{"compound": "Cu3Au-type Mn3Pt", "method": "DFT (PBEsol)", "phonon contribution to the resistivity at T = 300 K along the best-conducting axis [uOhm cm]": 13.20, "average phonon-limited current spin polarization [%]": -6, "magnitude of the mean phonon-limited current spin polarization [%]": 6, "maximum spin polarization of the phonon-limited current over all directions [%]": 14}
{"compound": "NaY3SiS7", "space_group": "P6_3, no. 173", "method": "an independent-particle absorption spectrum (r2SCAN, shifted to HSE06's gap)", "birefringence at a wavelength of 589 nm": 0.022, "index of refraction at 589 nm": 2.59, "calculated absorption onset offset E_onset − Eg [eV]": 0.44}
{"compound": "cesium tetrafluoroaurate (CsAuF4)", "space_group": "I-4m2, no. 119", "method": "r2SCAN meta-GGA", "E_f [eV per atom]": -1.91}
{"compound": "BaNdO(BO3)", "space_group": "R32, no. 155", "method": "HSE06 hybrid DFT", "remark": "4f levels left out", "calculated energy gap [eV]": 4.81}
{"compound": "Cd2P3I", "space_group": "C2/c, no. 15", "lab value": "Cd2P3I (Cc): band gap 1.83 eV", "method": "HSE06 hybrid DFT", "calculated minimum direct energy gap [eV]": 2.32, "theoretical density [g cm⁻³]": 5.08, "energy relative to competing phases [meV atom⁻¹]": 21}
{"compound": "PdCd2", "space_group": "Pnma, no. 62", "system": "wavelength: 633, thickness: 10", "method": "r2SCAN meta-GGA", "lowest plasma energy Ep over electric-field directions [eV]": 5.42, "reflectivity at 633 nm [%]": 82, "negative of the ratio of the real to the imaginary part of the permittivity at 633 nm": 1.96, "L*": 90, "colour coordinate a*": -2, "colour coordinate b*": 20}
{"compound": "Pb3Zn17S17", "space_group": "P3m1", "method": "r2SCAN meta-GGA", "mean atomic volume [Å^3/atom]": 20.9}
{"compound": "Th3Sb2Te", "space_group": "I4/mmm, no. 139", "method": "r2SCAN+rVV10", "E_f [eV per atom]": -1.12}
{"compound": "Li2Ga3SbO8", "space_group": "R-3m, no. 166", "method": "r2SCAN meta-GGA", "magnetic moment [μB per atom]": 0.00}
{"compound": "Al2Ge2Te5", "space_group": "P-3m1, no. 164", "method": "r2SCAN+rVV10", "E_f [eV per atom]": -0.27}
{"compound": "ZrVO3(PO4)", "space_group": "P-1, no. 2", "method": "r2SCAN meta-GGA", "remark": "without LO-TO splitting", "ω_max(Γ) [cm-1]": 1185}
{"compound": "LiSi2P3", "space_group": "Imm2, no. 44", "method": "TASK", "calculated difference between the minimum direct gap and the fundamental gap with the TASK functional [eV]": 0.00}